Simulation summary

crystal & symmetry & system & functional & result & experimental value \\
\hline
HgMgSe$_2$ & Pm & (001) plane strained biaxially by +0.5% & DFT (PBEsol) & lattice constant a 6.027 Å; length of lattice vector b 4.321 Å; c lattice constant 12.74 Å; density 5.749 g/cc; average nearest-neighbor distance 2.596 Å; shortest bond length from Mg to its first coordination sphere 2.572 Å & - \\
orthorhombic MgSiN2 & Pna21 & - & DFT (PBEsol) & lattice constant a 5.276 Å; length of lattice vector b 6.472 Å; c lattice constant 4.994 Å; density 3.132 g/cc; average nearest-neighbor distance 1.827 Å; minimum Mg–neighbor distance d$_{min}$ 2.070 Å & a = 5.272, b = 6.473, c = 4.986 Å (300 K, time-of-flight neutron powder diffraction, on the paper's own axes), density = 3.12 g/cm³ (X-ray density, X-ray powder diffraction) \\